First-principles data

Pb2ClF5 in I4mm by DFT-PBEsol => hole effective mass (harmonic mean over directions) 0.797 m_e, highest Gamma-point phonon wavenumber of the calculated cell 462.1 cm^-1
(010)-oriented Cu2SiS3 surface in Imm2, 10.8 Å thick layer by HISS => calculated direct gap Eg,dir 1.814 eV; vs observed: bulk Cu2SiS3 (Cc): band gap 2.56 eV (powder)
Mg2AuAg in Fm-3m, (110) surface, 4.6 Å film by DFT-PBEsol => workfunction 3.84 eV
zinc diphosphide in Pna21 by DFT-HSE06 => average electron effective mass 0.46 m_e
Ag3In4Sn in P3m1 by DFT-HSE06 (remark: doubtful) => electronic density of states near the Fermi level (within about 0.4 eV) 0.328 states/eV per atom
barite-type potassium tetrafluoroborate by DFT-HSE06 => calculated VBM–CBM gap 10.27 eV
Au2Ag2Ga in C2/c by DFT-r2SCAN => electronic density of states near the Fermi level (within about 0.4 eV) 0.274 states/eV per atom
IrSn2 in Fm-3m, tin-site bismuth, 1 out of 16 by r2SCAN+D3(BJ)+SOC => ΔE_sub 0.82 eV
(110)-oriented zinc oxide surface in I4/m, 17.4 Å thick layer by DFT-r2SCAN => ionization potential (IP) 6.02 eV; vs observed: ZnO (P63mc): ionisation energy 7.82 eV (photoemission threshold)
(110)-oriented Ag2CuAl surface in P4mm, 6.4 Å thick layer by PET-MAD-S 1.6 (machine-learned potential) => surface energy σ 1.13 J/m²
Ca2H3Br in P-3m1, neutral missing bromine atom, calculated in a cell of 54 atoms by DFT (LDA) => total spin moment ms of the cell 1 μB, largest on-site spin moment 0.090 μB
MgMnIn4Se7S in Cm by DFT-PBEsol => average volume per atom 24.8 Å^3/atom
SrPd2Sb2, (100) film, about 14 Å thick, with Ni for the outermost Pd by DFT-PBEsol => electronic density of states near the Fermi level (within about 0.2 eV) 0.498 states/eV per atom
Rb2PdPtO4 in Amm2 by PBEsol+DMFT => largest long-lived d-shell local moment in the paramagnetic state 0.066 μB, largest instantaneous d-shell magnetic moment 0.905 μB, mass enhancement factor 1.007
RuIr2Co in I-4m2, ruthenium-site platinum, doped with 20% platinum by rev-vdW-DF2 => electronic density of states near the Fermi level (within about 0.4 eV) 1.266 states/eV per atom
YSc2GaN in P4/mmm by DFT-r2SCAN => cell length a 4.410 Å, lattice parameter c 4.691 Å
rock-salt magnesium selenide in Fm-3m, magnesium-site phosphorus, 1 out of 16 by r2SCAN+SOC => total spin moment ms of the cell 0.999 μB, largest on-site spin moment 0.349 μB, largest magnitude of the atomic orbital moment μL 0.000 μB
In3Se2 in Fdd2 by DFT-PBEsol => frequency of the lowest Γ-point optical mode (negative values denote imaginary frequencies) 43.21 cm^-1
Sn3Ge4C in P3m1 by OFR2 => electronic density of states near the Fermi level (within about 0.4 eV) 0.144 states/eV per atom
HRhS2, sulfur-site arsenic (4-fold site) in a sheet, 1 out of 16 by DFT-HSE06 => calculated largest energy gap near the Fermi level 0.907 eV, calculated highest occupied to lowest unoccupied eigenvalue gap 0.000 eV
(100)-oriented AgBiSF2 surface in Cmcm, 7.6 Å thick layer by DFT-HSE06 (remark: doubtful: the cells may differ in a second way, such as a distortion that only some of them made, so their differences needn't come from the stated change) => surface energy σ 0.15 J/m²
ordered K2.5Li0.5Sb in R-3m by DFT-HSE06 => formation enthalpy -0.49 eV per atom
Sn2SiSe4 in Cm by mBJ => average electron effective mass 0.58 m_e
(010)-oriented ordered Sn0.25Si0.25Ge0.5 surface in Pmc21, 7.1 Å thick hydrogen-passivated film by optB86b-vdW => EA 3.87 eV
(010)-oriented Hf2NbVN4 surface in Cm, 4.7 Å thick layer by DFT-r2SCAN => surface energy σ 2.77 J/m²
Ti2TaGe6 in C222 by DFT-r2SCAN => cell length a 4.928 Å, unit cell dimension b 8.521 Å, lattice parameter c 6.780 Å
K2MoOF5 in I4mm by rMGGAC => largest on-site spin moment 0.905 μB
zircon scandium vanadate, scandium-site niobium, 1 out of 6 by DFT-r2SCAN => ΔE_sub 3.88 eV
(0001)-oriented Pd2Sn3 surface in P63/mmc, 6.5 Å thick layer by DFT-HSE06 (remark: doubtful) => workfunction 3.82 eV
(010)-oriented TiNbNi surface in Ima2, 9.1 Å thick layer by DFT-r2SCAN => surface energy σ 2.45 J/m²
HfPt2Cu, slab cut parallel to the (100) plane, approximately 8 Å in thickness, {110}-oriented with respect to the parent tetragonal axes by DFT-PBEsol => electronic density of states near the Fermi level (within about 0.2 eV) 0.848 states/eV per atom
Ga4AlBN4BiSb in Cm by HISS (remark: doubtful: it includes the strain energy of another functional's geometry) => energy of mixing ΔE_mix (reference states: Ga4AlBN4Sb2 and Ga4AlBN4Bi2, both in space group Cm) 43.62 meV/atom